Task: estimate the GGA-PBE result for MoCoAl4 [R-3m].
Answer: volume 16.5 Å³/atom

Task: estimate the CHGNet 0.3.0 (machine-learned potential) result for Fe2SbO5 [I41/amd, no. 141].
Answer: volume 14.1 Å³/atom

Task: estimate the EAM (force field) result for CoPd2Pt [Cm].
Answer: volume 13.8 Å³/atom

Task: estimate the r²SCAN result for LaHgAl3 [I4mm, no. 107].
Answer: volume 21.8 Å³/atom

Task: estimate the SevenNet-0+D3(BJ) (machine-learned potential) result for InGa3Se2S2 [P3m1, no. 156] (4.5 GPa).
Answer: volume 21.9 Å³/atom

Task: estimate the GGA-PBEsol result for thortveitite-type magnesium diarsenate [C2/m, no. 12] ((001) biaxial strain, ε = +2%).
Answer: volume 12.3 Å³/atom
As measured, unstrained Mg2As2O7 (C2/m) has a volume of 11.77 Å³/atom (diffraction).

Task: estimate the GGA-PBEsol result for iron platinum [P-6m2, no. 187].
Answer: volume 13.5 Å³/atom
In experiments on FePt (P4/mmm), the volume is 13.70 Å³/atom (diffraction).

Q: What does GGA-PBEsol give for FeCrSiGe [P21] (+1% biaxial strain in the (100) plane)?
A: The volume is 12.1 Å³/atom.

Q: What does PET-OMAD-S (machine-learned potential) give for V10Sn3Si3 [P-62m, no. 189]?
A: The volume is 14.7 Å³/atom.

Q: What does DFT-LDA give for dicobalt phosphide [Fm-3m, no. 225] ((001) biaxial strain, ε = +1.5%)?
A: The volume is 11.1 Å³/atom.
Experimentally, unstrained Co2P (Pnma) has a volume of 10.92 Å³/atom (diffraction).

Task: estimate the DFT-LDA result for CoPdPt2Ni4 [Pmmm, no. 47].
Answer: volume 11.9 Å³/atom

Q: What does rev-vdW-DF2 give for Sn2FeNbO6 [Pmm2, no. 25]?
A: The volume is 13.8 Å³/atom.

Q: What does GGA-PBEsol give for PbCaTi2O6 [P4/mmm, no. 123]?
A: The volume is 11.7 Å³/atom.

Task: estimate the rigid-ion Morse (force field) result for BaAl2SnO6 [I-42m, no. 121].
Answer: volume 10.9 Å³/atom

Q: What does r²SCAN give for alpha′-gallium sesquisulfide [Cc, no. 9]?
A: The volume is 22.0 Å³/atom.
When it is measured, the volume is 21.34 Å³/atom (294 K, diffraction).

Task: estimate the GGA-PBEsol result for Co3NiSi8 [C2/m, no. 12] ((001) biaxial strain, ε = +1%).
Answer: volume 12.7 Å³/atom

Q: What does GGA-PBEsol give for HfTiS4 [P-4m2, no. 115]?
A: The volume is 18.6 Å³/atom.

Task: estimate the SevenNet-0 (machine-learned potential) result for In3Ga2Al3N8 [P3m1] (+1.2% uniaxial strain along [11-20]).
Answer: volume 12.9 Å³/atom

Task: estimate the GGA-PBEsol result for Cd5STe4 [R3m, no. 160].
Answer: volume 32.2 Å³/atom

Task: estimate the r²SCAN result for HfTiV2O8 [Cmm2, no. 35] ((010) biaxial strain, ε = +1%).
Answer: volume 10.8 Å³/atom

Task: estimate the SevenNet-0 (machine-learned potential) result for Th2BiPTe2 [P-4m2, no. 115].
Answer: volume 28.8 Å³/atom

Task: estimate the PET-OMAD-S (machine-learned potential) result for Dion–Jacobson rubidium lanthanum tantalate.
Answer: volume 15.4 Å³/atom

Q: What does r²SCAN give for K2CdZnSb2 [P-6m2, no. 187]?
A: The volume is 33.1 Å³/atom.

Task: estimate the AM05 result for hcp Hf [P63/mmc].
Answer: volume 21.6 Å³/atom
Experiment gives it a volume of 22.35 Å³/atom (diffraction).

Q: What does r²SCAN give for TiSiN2O [P21] (+4.5% biaxial strain in the (001) plane)?
A: The volume is 14.7 Å³/atom.

Task: estimate the vdW-DF-cx result for MgSnO2 [P4mm, no. 99].
Answer: volume 17.3 Å³/atom

Q: What does GFN1-xTB (tight binding) give for ScB5As6 [Amm2, no. 38]?
A: The volume is 13.4 Å³/atom.

Task: estimate the GFN1-xTB (tight binding) result for TiMoS4 [P-6m2, no. 187] (remark: doubtful: it relaxed to a cell whose proportions differ from the given one's by over 8%).
Answer: volume 17.6 Å³/atom

Q: What does GGA-PBEsol give for YBaCuRuO5 [P4mm, no. 99] ((001) biaxial strain, ε = +0.8%)?
A: The volume is 12.7 Å³/atom.

Task: estimate the MACE-MPA-0 (machine-learned potential) result for FeCoMn2 [F-43m, no. 216] ((111) biaxial strain, ε = -1%).
Answer: volume 10.9 Å³/atom

Task: estimate the PET-MAD-S 1.6 (machine-learned potential) result for HfMoN2 [P-6m2, no. 187] ((0001) biaxial strain, ε = +1%).
Answer: volume 10.8 Å³/atom

Q: What does PET-OMAD-S+D3(BJ) (machine-learned potential) give for In3GaS6 [R3, no. 146] (+0.75% axial strain in the [11-20] direction)?
A: The volume is 20.4 Å³/atom.